Calculations on NiTa7 [P4/mmm] with HSE06 yield a calculated energy gap of 0.0 eV.
Calculations on Mn2GaSi [P4/mmm] (using the Mn2AlSi cell parameters) with HSE06 yield a calculated energy gap of 0.0 eV.
Calculations on ordered Sc2Te1.75S1.25 [C2] (using the Sc8Se7S5 cell parameters) with r²SCAN yield a calculated energy gap of 0.0 eV.
With LDA, we obtain for AgTaPt2 [Pmm2] a calculated energy gap of 0.0 eV.
With BEEF-vdW, we obtain for Sc3TlIn2Te6 [C2/m] a calculated energy gap of 0.0 eV.
Calculations on SnPbSi2O8 [Cmmm] with SCAN yield a calculated energy gap of 1.4 eV.
With vdW-DF3-opt1, we obtain for Cu3SbTe4 [I-42m] a calculated energy gap of 0.0 eV.
Calculations on In2GaP3 [Cmc21] with r²SCAN yield a calculated energy gap of 1.3 eV.
With TPSSh, we obtain for sellaite (MgF2) a calculated energy gap of 8.6 eV. As measured, it has a band gap of 12.2 eV.
Calculations on TaSnPtS6 [Cm] with HISS yield a calculated energy gap of 0.0 eV.
Calculations on LaTi3 [P-6m2] with HSE06 yield a calculated energy gap of 0.0 eV.
With LDA, we obtain for ordered Mg0.75Cd0.25Te [P-43m] a calculated energy gap of 1.6 eV. In the lab, Mg0.75Cd0.25Te (alloy, F-43m) shows a band gap of 2.8 eV (film).
With TASK, we obtain for PbNb2O6 [C2/m] a calculated energy gap of 3.3 eV.
With r²SCAN, we obtain for TiO2(B) [C2/m] (+0.75% shear strain between [001] and [010]) a calculated energy gap of 3.2 eV. Measurements on TiO2 (TiO2 (B), C2/m) find a band gap of 3.0 eV (n-type).
With PBEsol+SOC, we obtain for ZnNbCu4 [F-43m] a calculated energy gap of 0.0 eV.
With optB88-vdW, we obtain for Y3RhGa3Si2 [P-62m] a calculated energy gap of 0.0 eV.